DFT results

We ran r²SCAN+rVV10 on BeAg2SiSe4 (space group #82) and found that its V/N is 22.0 Å³ per atom.

When BaAl2O4 (barium monoaluminate) (space group #4) (no spin) is calculated with DFT (r2SCAN), the V/N is 14.9 Å³ per atom. When BaAl2O4 (P6322) is measured, the volume is 14.82 Å³/atom (diffraction).

We ran DFT (r2SCAN) on GaZn2Zr (space group #123) and found that its V/N is 16.4 Å³ per atom.

When ZrMg15Si16O48 (space group #35) is calculated with PBE0, the V/N is 8.2 Å³ per atom.